Within rVV10, CH<sub>3</sub>N<sub>3</sub>O<sub>2</sub>S in No. 2 ([001] axis strained uniaxially by +3%) is found to have a computed VBM–CBM gap of 3.8 eV.
NiBiO<sub>4</sub> in No. 109 was studied in GGA-PBEsol, where its computed VBM–CBM gap equals 0.0 eV.
Within DD-r2SCANH, BaBi<sub>2</sub>O<sub>4</sub> in No. 166 is found to have a computed VBM–CBM gap of 3.9 eV.
Within r²SCAN, Cr<sub>2</sub>Ni<sub>3</sub> in No. 139 (in the unit cell of Cr<sub>2</sub>Rh<sub>3</sub>) is found to have a computed VBM–CBM gap of 0.0 eV.
Cd<sub>4</sub>Sn<sub>3</sub>S<sub>7</sub> in No. 44 was studied in GGA-PBEsol, where its computed VBM–CBM gap equals 0.0 eV.
Within HSEsol, barium ruthenate in No. 11 is found to have a computed VBM–CBM gap of 1.5 eV.
CdSc2Zr in P4/mmm (+2.25% biaxial strain in the (001) plane) was studied in N12, where its computed VBM–CBM gap equals 0.0 eV.
Within HSE, Ga<sub>2</sub>AlB<sub>2</sub>As<sub>5</sub> in No. 160 is found to have a computed VBM–CBM gap of 0.8 eV.
Within GGA-PBEsol, Ru<sub>4</sub>AgPt<sub>3</sub>Al<sub>8</sub> in No. 139 is found to have a computed VBM–CBM gap of 0.0 eV.
Within rev-vdW-DF2+SOC, YCo in No. 194 is found to have a computed VBM–CBM gap of 0.0 eV.
Within vdW-DF-cx, Hf4CoNi3Ge4 in I-42m is found to have a computed VBM–CBM gap of 0.0 eV.
Within HSE, WIr in No. 65 (shear strain of +1.5% between the [001] and [100] directions) is found to have a computed VBM–CBM gap of 0.0 eV.
When YTaN2O (alloy, Pnma) is measured, the band gap is 2.1 eV (diffuse reflectance). Within HSE, YTaN2O in C2/m is found to have a computed VBM–CBM gap of 1.7 eV.
Within HSE, RbBaCl<sub>3</sub> in No. 127 is found to have a computed VBM–CBM gap of 5.9 eV.
Within HSE12s, Ti<sub>4</sub>S<sub>2</sub>Se<sub>5</sub>Te in No. 156 is found to have a computed VBM–CBM gap of 0.0 eV.
Within GGA-PBEsol, Ca<sub>3</sub>Mg in No. 63 ([001] axis strained uniaxially by +0.75%) is found to have a computed VBM–CBM gap of 0.0 eV.